formula & symmetry & system & functional & calculated bandgap energy [eV] & measured \\
\hline
HfSn₃O₈ & #47 & (010) biaxial strain, ε = +4.5% & DFT (PBEsol) & 0.86 & - \\
Au₆GaAlF₁₂ & #166 & at p = 10 GPa & GLLB-SC & 0.81 & - \\
TiTa & #65 & +1.2% uniaxial deformation along [100] & DFT (PBEsol) & 0.00 & - \\
ZrSiC₂ & #156 & - & hybrid DFT (HSE06) & 0.54 & - \\
InGaBi₂ & #115 & - & PBE+SOC & 0.00 & - \\
In3GaN4 & P3m1 & - & LAK & 0.47 & - \\
spinel HgAl₂S₄ & - & at the lattice parameters of HgCr₂S₄ & DFT (PBEsol) & 1.39 & - \\
cubic strontium titanium trioxide & - & (110) biaxial strain, ε = -3.6% & GW (G0W0@PBE) & 3.17 & unstrained SrTiO3 (Pm-3m): band gap = 3.2 eV (powder, photoelectrochemical photocurrent spectrum) \\
Ba2Sn2O5Te & I422 & at 2 GPa & hybrid DFT (HSE06) & 0.00 & - \\
cubic aluminium antimonide & - & - & GW (G0W0@PBE) & 1.76 & band gap = 1.6 eV \\
In₄AlGaSb₆ & #156 & (0001) biaxial strain, ε = -1.6% & DFT-LDA & 0.00 & - \\
HgCd₃S₂Se₂ & #156 & +2% (0001) biaxial strain, out-of-plane dimension fixed & hybrid DFT (HSE06) & 0.82 & - \\
PdIn₂Zn & #25 & - & DFT (r2SCAN) & 0.00 & - \\
La₄O₃S₃ & #10 & - & DFT (r2SCAN) & 1.49 & - \\
In₂SbAs & #121 & - & DFT (PBE) & 0.00 & InAs0.50Sb0.50 (alloy, zinc blende, F-43m): band gap = 0.11 eV (film, 5 K, magneto-infrared transmission) \\
NaFeN & #186 & (101̄0) biaxial strain, ε = +1% & GW (G0W0@LDA) & 0.51 & - \\